Simulation summary

- Ca₂CdAs₂ (Cmc2₁): DFT-PBEsol volume 24.6 Å³/atom; vs experimental value: volume = 25.44 Å³/atom (296 K, diffraction)
- Ba₃Zr₂PbO₉ (P3̄m1), -0.75% biaxial strain in the (0001) plane: DFT-r2SCAN volume 15.0 Å³/atom
- D019 Fe₃Ga, -0.8% uniaxial strain along [0001]: DFT-r2SCAN volume 12.1 Å³/atom; vs experimental value: unstrained Fe3Ga (Pm-3m): volume = 12.67 Å³/atom (diffraction)
- Ni₂AuIn (P4/mmm): DFT-r2SCAN volume 14.4 Å³/atom
- Nb₄N₅ (I4/m): PET-MAD-S 1.6 (machine-learned potential) volume 11.2 Å³/atom; vs experimental value: volume = 11.28 Å³/atom (diffraction)
- Ba3MoO6 (R-3): PET-OMat-S (machine-learned potential) volume 19.0 Å³/atom
- AlBNAs (Pmm2): DFT (LDA) volume 11.8 Å³/atom
- Au2HgGeS2Te2 (C2): optB88-vdW volume 29.0 Å³/atom